Computed values

Calculations on monoclinic SnCdCuCs4As (P2_1/m) with r2SCAN yield a theoretical VBM–CBM gap of 0.5 eV.
Calculations on rhombohedral Mo4Ti3C7 (R3) with r2SCAN yield a modulus of rigidity (G) of 173 GPa and a Young's modulus of elasticity of 436 GPa.
With r2SCAN+U, we obtain for V4W5O25 (I-4) an electronic part of the relative permittivity (εel) of 5.48, a lowest optical phonon frequency of -58 cm-1, a frequency of the highest optical mode at the Γ point (LO–TO splitting included) of 1068 cm-1, a highest principal index of refraction of 2.34 and a largest principal Born effective charge of W of 11.96 e.
Calculations on cubic perovskite barium lithium hydride (temperature: 900, bands: hse06, carriers: holes, doping: 19) with AMSET without the carriers' screening of phonons (r2SCAN's bands fitted to HSE06's, with spin-orbit coupling) yield an AMSET-calculated hole mobility μh at 900 K of 21 cm² V⁻¹ s⁻¹, a second-best-axis μp at 900 K computed with AMSET of 21 cm² V⁻¹ s⁻¹, a polar optical phonon (POP) fraction of intrinsic hole scattering at 900 K of 97 %, an inverse hole lifetime due to polar phonons in the impurity-free crystal at 900 K of 183.1 per ps, a hole mobility at p = 10¹⁹ cm⁻³ and 900 K (AMSET) of 18 cm² V⁻¹ s⁻¹ and an AMSET electrical conductivity at 900 K for a hole concentration of 10¹⁹ cm⁻³ of 29 S/cm.
Calculations on TiWO4 (Cmmm) with r2SCAN+rVV10 yield an incompressibility of 267 GPa.
Calculations on rhombohedral PtNiO3 (R-3) (temperature: 300) with HSE06 (remark: without scattering by spins) yield a κL along the highest-κL direction (BTE, HSE06, 300 K) of 28.51 W m-1 K-1, a HSE06-BTE average κ_lat at room temperature with no isotope scattering of 24.75 W m-1 K-1, a κL along a at room temperature (HSE06, BTE) of 28.51 W m-1 K-1, a lattice thermal conductivity along the b axis at room temperature from the Boltzmann transport equation with HSE06 of 28.51 W m-1 K-1 and a κL,c (300 K, BTE, HSE06) of 16.29 W m-1 K-1.
With Boltzmann equation in the hybrid HSE06, we obtain for PbCdSiS4 (Ama2) (temperature: 300) a phonon ⟨Γ/ω⟩ at room temperature (HSE06, BTE) of 8.73 %.
With Boltzmann equation in r2SCAN+rVV10, we obtain for cubic Nb3Bi2Te5 (I-43m) (temperature: 300) an isotropic average of the lattice thermal conductivity tensor at room temperature (Boltzmann transport, r2SCAN meta-GGA) of 6.99 W m-1 K-1, a 300 K lattice thermal conductivity (LTC) in the lowest-κ direction from r2SCAN Boltzmann transport calculations of 6.99 W m-1 K-1, a lattice thermal conductivity anisotropy ratio κ_max/κ_min at room temperature (BTE, r2SCAN) of 1.00, a r2SCAN BTE mode-averaged phonon linewidth normalized by frequency at room temperature of 0.57 % and an off-diagonal share of the lattice thermal conductivity at room temperature from r2SCAN Boltzmann transport of 2.30 %.
Calculations on rhombohedral Ni5O8 (R-3m) (temperature: 300) with Boltzmann equation in r2SCAN+U (remark: without scattering by spins) yield an average κ_lat (r2SCAN+U, 300 K) of 30.2 W m-1 K-1, a r2SCAN+U BTE phonon thermal conductivity κph in the direction of poorest heat conduction at room temperature of 12.63 W m-1 K-1 and a r2SCAN+U Boltzmann-transport phonon thermal conductivity anisotropy factor (highest/lowest direction) at room temperature of 3.09.
Calculations on ZnSiAs2 (P-4m2) with HSE06 yield a magnetization M of 0.0 Bohr magnetons per atom.
With r2SCAN, we obtain for rhombohedral BeGeF6 (R-3) an atomic volume of 10 Å^3/atom.
With r2SCAN+rVV10, we obtain for hexagonal MoB2Te4 (P-6m2) a density of 6.52 g/cc, a formation energy with respect to competing phases of 158 meV/atom and an E_coh of 4.13 eV per atom.
As measured, KrF2 (solid) has a formation enthalpy of 18.8 kJ/mol (298 K). With PBE0, we obtain for tetragonal krypton(II) fluoride (KrF2) (I4/mmm) an E_f of 0.1 eV per atom.
In the lab, ZnS (4-layer polytype, P63mc) shows a volume of 19.81 Å³/atom (diffraction). With r2SCAN+D4, we obtain for orthorhombic zinc monosulfide (ZnS) (Pnma) an atomic volume of 21 Å^3/atom.
Calculations on a rhombohedral Al18Fe8Si5(21-31) slab (R-3) (no spin) with r2SCAN (remark: may be polar) yield a surface energy per unit area of 1.6 J m⁻².
Calculations on rhombohedral Al2C3N6 (R-3c) with r2SCAN yield a r2SCAN-BTE phonon thermal conductivity at room temperature, maximised over all directions of 18.84 W m-1 K-1 and a κ_lat/α_linear (r2SCAN, 300 K) of 2.68 MW/m.
With HSE06, we obtain for tetragonal GaBe2LiTe4 (I-42m) a theoretical Eg^dir of 2.88 eV.
Calculations on Al4GeSiAs4 (P3m1) with HSE06 yield a magnetization M of 0.0 Bohr magnetons per atom.
With derived from AMSET without the carriers' screening of phonons (r2SCAN's bands fitted to HSE06's, with spin-orbit coupling), and from the phonons' Boltzmann equation (r2SCAN), we obtain for triclinic MoLiO2 (P-1) a ZT_max (n-type, T = 900 K, κph scaled from 300 K) of 0.58.
Calculations on Hg-1234 (HgCu4Ca3Ba2O10) with r2SCAN+U yield a theoretical VBM–CBM gap of 0.7 eV.
Calculations on triclinic Hf2YbSmSi8C3N11 (P1) with r2SCAN yield an incompressibility of 201 GPa.
Calculations on Ir2Ga2Si (P-3m1) with PBEsol yield an incompressibility of 199 GPa.
With r2SCAN, we obtain for rhombohedral NbTa3Li4O12 (R3) an incompressibility of 129 GPa.
With HSE06, we obtain for monoclinic Ge5P6 (C2/m) a theoretical VBM–CBM gap of 0.6 eV.